chalcopyrite CuInTe₂ by PBEsol -> atomic volume 29.6 Å3/atom [expt.: volume = 29.33 Å³/atom (diffraction)]
perovskite YTiO₃ by r2SCANh -> atomic volume 11.5 Å3/atom [expt.: volume = 11.55 Å³/atom (293 K, diffraction)]
chalcopyrite CuAlSe₂ (#122) by PBE -> atomic volume 22.2 Å3/atom [expt.: volume = 21.54 Å³/atom (diffraction)]
Ni2MnGa (Fm-3m) by revPBE -> atomic volume 12.5 Å3/atom
orthorhombic BiTaO₄ by PBEsol -> atomic volume 13.8 Å3/atom [expt.: volume = 13.72 Å³/atom (diffraction)]
LiNiPO₄ (#62) by BLYP -> atomic volume 10.4 Å3/atom [expt.: volume = 9.81 Å³/atom (diffraction)]
low-temperature GeS₂ (#43) by vdW-DF2 -> atomic volume 28.2 Å3/atom [expt.: volume = 24.82 Å³/atom (diffraction)]
CaAl₄O₇ (#15) by RPBE -> atomic volume 13.1 Å3/atom [expt.: volume = 12.40 Å³/atom (diffraction)]
rhombohedral B4C (R-3m) by PET-OMATPES (a learned potential that was trained on r2SCAN), at its own relaxed structure and not DFT's -> atomic volume 7.4 Å3/atom
NaCl-type GdN by vdW-DF2 -> atomic volume 16.5 Å3/atom [expt.: volume = 15.62 Å³/atom (diffraction)]
MnP-type PtGe (Pnma) by PET-OMATPES (a learned potential that was trained on r2SCAN), at its own relaxed structure and not DFT's -> atomic volume 16.4 Å3/atom [expt.: volume = 16.08 Å³/atom (diffraction)]
Ba8Sn4S15 (Pca21) by PBE+D3 -> atomic volume 28.4 Å3/atom
Cr5Si3 (I4/mcm) by r2SCAN -> atomic volume 12.2 Å3/atom [expt.: volume = 12.18 Å³/atom (diffraction)]
Zr₂Ga (#140) by r2SCAN -> atomic volume 20.3 Å3/atom [expt.: volume = 20.39 Å³/atom (diffraction)]
ZnBr₂ (#142) by r2SCAN -> atomic volume 31.2 Å3/atom [expt.: volume = 29.42 Å³/atom (diffraction)]
Pb₃BiV₃O₁₂ (#9) by PBE0 -> atomic volume 16.9 Å3/atom